Calculated properties

phenacite-type Ge3N4
functional: an independent-particle absorption spectrum (r2SCAN, shifted to HSE06's gap)
calculated absorption onset offset E_onset − Eg: 0.35 eV
birefringence at a wavelength of 589 nm: 0.027
index of refraction at 589 nm: 2.13
lab value: Ge3N4 (Fd-3m): refractive index = 2.4 (Brillouin scattering combined with laser ultrasonics)

La-Sn compound La5Sn3 (P63/mcm, hexagonal)
functional: r2SCAN+rVV10
shear modulus G: 27 GPa
tensile modulus: 70 GPa

CuInTe2 (I-42d), temperature: 300
functional: Boltzmann equation in PET-MAD, on a structure that the potential relaxed and DFT didn't
direction-averaged lattice thermal conductivity at 300 K from the phonon BTE with a machine-learning interatomic potential: 8.56 W/m·K
highest principal lattice thermal conductivity at 300 K from the Peierls–Boltzmann equation with a machine-learned force field: 8.68 W/m·K
lattice contribution to the thermal conductivity at 300 K, minimized over direction (Boltzmann equation, ML interatomic potential): 8.32 W/m·K
max-to-min anisotropy ratio of the phonon thermal conductivity at 300 K from BTE calculations with a machine-learned force field: 1.04
directionally averaged lattice thermal conductivity κL of the isotopically pure crystal at 300 K from the phonon BTE with an ML potential: 8.68 W/m·K
MLIP-BTE average phonon linewidth normalized by frequency at 300 K: 1.37 %
lab value: thermal conductivity = 4.9 W/(m K) (chalcopyrite, 300 K)

Cu2BeSnTe4 (copper beryllium tin telluride) (I-42m, tetragonal), (1 0 2) surface plane
functional: r2SCAN+rVV10
electron work function: 5.2 eV

Cr2SiO4 (Fddd)
functional: r2SCAN+U
remark: without scattering by spins
a-axis lattice thermal conductivity κ_lat at 300 K (r2SCAN+U, phonon BTE): 14.47 W/m·K
lattice thermal conductivity along the b axis at 300 K (BTE, r2SCAN+U): 6.75 W/m·K
κL along c at 300 K (r2SCAN+U, phonon BTE): 20.98 W/m·K
lattice thermal conductivity along the most conductive direction at 300 K (BTE, r2SCAN+U): 20.98 W/m·K
directionally averaged isotopically pure lattice thermal conductivity κ_lat at 300 K from the Boltzmann transport equation with r²SCAN+U: 14.15 W/m·K

Rb2Cd(CO3)2 (R-3m, rhombohedral)
functional: r2SCAN
crystal density: 4.26 g/cm³
E_compound − E_competing phases: 9 meV atom⁻¹
cohesive energy: 4.87 eV atom⁻¹

wolframite-type MgWO4 (P2/c)
functional: r2SCAN+rVV10 with the gap of HSE06, with independent particles
largest principal refractive index in the long-wavelength limit: 2.15
WDD single-effective-oscillator energy Eo: 8.5 eV

TiSn9O20 (titanium tin oxide) (C2/m, monoclinic)
functional: r2SCAN, harmonic
maximum phonon frequency (r2SCAN): 774 cm-1
lowest phonon frequency at cell-doubling wave vectors from r2SCAN (negative values denote imaginary modes): 60 cm-1
ratio of upper to lower edge energy of the lowest-energy phonon gap with the r2SCAN meta-GGA (taken as 1 if gapless): 1.06
CV per unit volume at 298 K (r²SCAN, harmonic): 2.567 MJ/(m³·K)

pyrochlore Y2Ge2O7 (Fd-3m)
functional: HSE06
BTE-calculated a-axis lattice thermal conductivity κL at T = 300 K at the HSE06 level: 6.54 W/m·K
κph,b (300 K, HSE06 BTE): 6.54 W/m·K
lattice thermal conductivity along the c axis at 300 K (BTE, HSE06): 6.54 W/m·K
mean free path above which phonons carry half of the heat at 300 K (Boltzmann transport, HSE06): 50.7 nm
direction-averaged LTC in the isotopically pure limit at 300 K (phonon BTE at the HSE06 level): 6.57 W/m·K
fraction of the scattering of heat-carrying phonons arising from four-phonon (4ph) processes in an HSE06 Boltzmann transport calculation at 300 K: 9.8 %

TlBiO3 (R3c)
functional: r2SCAN
heat of formation: -1.0 eV atom⁻¹

ordered Mg0.4Hg0.2Zn0.4Se (I-4m2, tetragonal), (0 0 1) surface plane
functional: r2SCAN+rVV10
remark: may be polar
γ_surf: 1.5 J/m2

Mg2Sn9O13 (magnesium tin oxide) (C2/m, monoclinic)
functional: r2SCAN
lowest principal plasma energy: 0.09 eV
ratio of the second-largest to the largest principal plasma energy: 0.05
solar absorptivity of a planar surface: 66 %
visible light transmittance of a film 200 nm thick: 13 %
negative of the ratio of the real to the imaginary part of the permittivity at 555 nm: 0.00
reflectivity at 555 nm: 37 %

BiGaSe3 (bismuth gallium selenide) (P21/m, monoclinic)
functional: r2SCAN
volume per atom: 30 Å³ per atom

chalcopyrite MgSnP2
functional: r2SCAN+rVV10
r2SCAN-BTE phonon thermal conductivity at 300 K, maximised over all directions: 20.27 W/m·K
isotope effect P = κ_pure/κ_nat − 1 on the lattice thermal conductivity at 300 K in vdW-corrected r2SCAN: 5.5 %

A15 Nb3Sn (Pm-3n), (111) surface
functional: r2SCAN
γ_surf: 2.1 J/m2

V3H4 (vanadium hydride) (Fd-3m, cubic)
functional: Meep, on r2SCAN
wire grid polarizer contrast ratio at 365 nm: 27.1 dB
wire-grid transmission for the passed polarisation at 365 nm: 68 %

In3AlSb4 (I-42m)
functional: perturbation theory (r2SCAN)
AMSET input high-frequency relative permittivity: 13.3

Ca2LaRuO6 (Pc), (111) surface
functional: r2SCAN
γ_surf: 1.2 J/m2

Ba3InSe4Cl (I4/mcm)
functional: HSE06
calculated smallest direct gap: 3.37 eV
crystal density: 5.18 g/cm³
E_compound − E_competing phases: 27 meV atom⁻¹

Cs2Cd2S3 (cesium cadmium sulfide) (C2/m, monoclinic)
functional: r2SCAN+rVV10
crystal density: 4.51 g/cm³
E_compound − E_competing phases: 29 meV atom⁻¹
cohesive energy: 3.01 eV atom⁻¹

Pt8Si2B (C2/m)
functional: r2SCAN
shear modulus G: 50 GPa
tensile modulus: 139 GPa

HoPt7Sb2 (I4/mmm)
functional: r2SCAN
volume per atom: 18 Å³ per atom

Er-Pd-Cu-In compound Er3Pd2CuIn3 (P-62m, hexagonal)
functional: anisotropic Eliashberg theory in r2SCAN
anisotropic Eliashberg Tc (r2SCAN, with any spin-orbit correction): 0.6 K

Cu2NiTeO6 (I212121, orthorhombic)
functional: r2SCAN+U
heat of formation: -1.1 eV atom⁻¹